Simulation summary

Crystal & Space group & Case & Theory & Remark & Calculated minimum vertical band gap [eV] & observed \\
\hline
Li8O6Zr & R-3 & at 9 GPa & HSE06@PBE & - & 7.432 & - \\
ordered In0.5Al0.5Sb & P3m1 & +1% uniaxial strain along [11-20] & GLLB-SC & - & 0.828 & - \\
AlAs4GaIn2 & Pm & +1.5% biaxial strain in the (100) plane & HSE06 & - & 0.579 & - \\
bismuth chloride (BiCl3) & - & 2D sheet & r2SCAN & - & 3.811 & - \\
GeO8Si2W & C2/m & +1% uniaxial strain along [010], other dimensions held & LAK & - & 0.271 & - \\
Cu3PS4 & Pmn21 & +6.75% shear strain between [100] and [001] & PBE0 & - & 3.010 & - \\
ordered AlP0.5As0.5 & P-4m2 & - & PBEsol & - & 1.320 & - \\
Cd6SSe5 & P3m1 & +1.12% shear strain between [0001] and [11-20] & HSE06@PBE & - & 1.329 & - \\
Al3In2NP4 & Cm & +2% biaxial strain in the (010) plane, other dimensions held & HSE06@PBE & - & 1.186 & - \\
cadmium metastannate (CdSnO3) & C2/m & -1% biaxial strain in the (001) plane & HSE06@PBE & - & 2.109 & unstrained CdSnO3 (Pnma): optical gap = 3.0 eV (at an unstated temperature) \\
MgO3Zn2 & Immm & - & GLLB-SC & - & 4.108 & MgO3Zn2 (alloy, P63mc): band gap = 3.99 eV (film, optical transmission) \\
germanium monosulfide (GeS) & - & 2D sheet & MS2 & - & 2.037 & - \\
Ge3Si & C2/m & +1% uniaxial strain along [001] & HSE06 & doubtful: the step to a band edge, which was taken from another method's bands, may not hold here & 0.951 & - \\
ordered Sn0.5Si0.5O2 & F-43m & on the lattice of TiSiO4 & HSE06+D3(BJ) & - & 5.631 & - \\
Al3AsPSb & Imm2 & - & GW (G₀W₀@PBE) & - & 1.863 & - \\
La5O9Y & Cm & -1.2% biaxial strain in the (010) plane & r2SCAN & - & 4.428 & - \\
Mo3S2Se6W & Cm & -4.5% biaxial strain in the (100) plane & rev-vdW-DF2 & - & 1.033 & - \\
Mo4S5SeTe2 & Cm & +1.5% biaxial strain in the (100) plane & PBE & - & 0.570 & - \\
Al6AsSb5 & Pm & - & LDA & - & 0.709 & - \\
ordered Sb2S1.5Se1.5 & P2_1/m & +0.5% biaxial strain in the (001) plane & HSE06 & - & 1.532 & Sb2S1.5Se1.5 (alloy, Pnma): band gap = 1.33 eV (nanostructure, optical absorption) \\
cubic perovskite PbSnO3 & Pm-3m & - & GW (G₀W₀@PBE) & - & 3.776 & PbSnO3 (Fd-3m): band gap = 2.8 eV (powder, UV-vis diffuse reflectance) \\
magnesium metagermanate (MgGeO3) & P4mm & at 1 GPa & PBE0@PBE & - & 4.861 & MgGeO3 (Pbca) at ambient pressure: optical gap = 5.68 eV (polycrystal, 295 K, diffuse reflectance) \\
ordered Ge0.5Si0.5O2 & P-42_1m & -1.2% biaxial strain in the (001) plane & HSE06@PBE & - & 5.124 & - \\
CaMoO6Sr2 & Fm-3m & at 3 GPa & GW (G₀W₀@PBE) & - & 3.565 & CaMoO6Sr2 (P21/c) at ambient pressure: band gap = 2.7 eV (powder, diffuse reflectance) \\
spinel zirconium(IV) nitride & - & - & HSE06@PBE & - & 1.950 & Zr3N4 (cubic (c-Zr3N4), I-43d): band gap = 1.6 eV \\
BGaInN3 & Cm & - & HSE06@PBE & - & 2.421 & - \\
sodium orthothioborate (Na3BS3) & C2/c & +1.5% shear strain between [001] and [010] & HSE06@PBE & - & 3.793 & - \\
tungsten disulfide (WS2) & - & 2D sheet, +2% biaxial strain in its plane & rSCAN & - & 1.665 & - \\
Ge8SSe4Te3 & Pm & - & HSE06@PBE & - & 0.882 & - \\
Pb2ZrTiO6 & P4/mmm & - & mBJ & - & 2.298 & - \\
GaAlN2 & Pmc21 & - & HSE06 & - & 4.382 & - \\
GeHf2O8Sn & Cmmm & -0.75% biaxial strain in the (010) plane & PBE0@PBE & - & 4.715 & - \\